Computed values

formula & space group & theory & volume per atom [Å^3/atom] & observed \\
\hline
Ac2 O3 & #11 & r2SCAN+rVV10 & 18 & Ac2 O3 (P-3m1): volume = 18.16 Å³/atom (diffraction) \\
Ru1 Te2 Tm6 & #189 & r²SCAN & 25 & - \\
ordered Hg0.25Zn0.75Te & #31 & r2SCAN+rVV10 & 30 & - \\
Cu1 Ga1 O1 S1 & #14 & HSE & 17 & - \\
Cs3HfIBr6 & P4/mbm & r2SCAN+rVV10 & 39 & - \\
YFe5As & P4/nmm & r²SCAN & 15 & - \\
Al1 Be1 Li1 S4 Zn1 & #82 & r²SCAN & 18 & - \\
La1 Li3 N2 & #206 & PBE0 & 13 & - \\